crystal  symmetry  case  functional  remark  result  measured
Hf₃PtS₈  -  two-dimensional crystal  optPBE-vdW  -  electron affinity χ 5.16 eV  -
V3Mo2Ru  P4/mmm  (110) surface, 6.4 Å film  r2SCAN  -  electron work function 4.75 eV  -
rhombohedral Na₂SiTeO₆  R3, #146  neutral silicon-on-tellurium antisite defect (Si_Te), 40 atoms per supercell, pure elements as reference  r2SCAN+D3(BJ)  doubtful: it includes the strain energy of another functional's geometry  formation energy E_f -1.08 eV  -
trigonal Ni₂In₃  P3̄m1, #164  -  HSE06  doubtful: it includes the strain energy of another functional's geometry  heat of formation -0.26 eV/atom  formation enthalpy -104 kJ/mol (at 298 K)
monoclinic ordered ZnS₀.₆₂₅Te₀.₃₇₅  Cm, #8  neutral tellurium-on-sulfur antisite defect (Te_S) (site 2 of 5), 32 atoms per supercell, pure elements as reference  r2SCAN  -  formation energy E_f 1.13 eV  -
hexagonal NbMoCo₄  P6̄m2, #187  iridium at the cobalt position (Ir_Co) (site 2 of 3), 1 in every 24 substituted  r2SCAN  -  spin polarisation of the electronic states near the Fermi level -31.85 %; total magnetic moment per cell 42.1 μB; largest local spin magnetic moment μ_spin 1.847 μB  -
tetragonal YHf₂Rh₃  P4/mmm, #123  -  SCAN+rVV10  -  density of electronic states g(E) within roughly 0.4 eV on either side of the Fermi level 0.644 states/eV per atom  -
cubic AgAt  F4̄3m, #216  (110)-oriented surface, slab thickness = 9.4 Å  HISS  -  E_vac − E_VBM 6.36 eV  -
triclinic BiTe₂Cl₄  P1̄, #2  -  rev-vdW-DF2  -  V/N 32.1 Å³ per atom  -
rhombohedral Mo₃S₄  R3̄, #148  bromine at the sulfur position (Br_S) (3-fold site), 1 in every 16 substituted  r2SCAN+D3(BJ)  -  energy of substitution -0.24 eV  -
orthorhombic YScO₃  Imma, #74  barium at the yttrium position (Ba_Y), 12.5% Ba substitution  PBEsol  doubtful: the moment doesn't fit the electron count, so bands are partly filled on this k-mesh  total magnetic moment per cell 0.779 μB; largest local spin magnetic moment μ_spin 0.285 μB  -
monoclinic NiCu  C2/m, #12  (001)-oriented surface, slab thickness = 12.7 Å  EAM (force field)  -  surface energy γ 1.73 J m-2  -
GaAl2P2Sb  I-4m2  -  PET-OMat-S (machine-learned potential)  -  elastic tensor component C44 45.64 GPa; ν (Hill average) 0.263; empirical-model Hv 5.597 GPa; polycrystalline P-wave velocity 5.666 km s⁻¹; transverse elastic wave velocity in the polycrystal 3.216 km s⁻¹; Debye temperature (elastic) 370.4 K  -
L12 PuPd3  Pm-3m  (111) surface, 7.0 Å film  PBEsol  -  surface energy γ 1.56 J m-2  -
tetragonal KVN₂  I4₁/amd, #141  -  HSE06  -  V/N 17.1 Å³ per atom  -
ilmenite-type ZnTiO₃  R3̄, #148  (101̄1)-oriented surface, slab thickness = 4.2 Å  r2SCAN  -  electron affinity χ 3.17 eV  -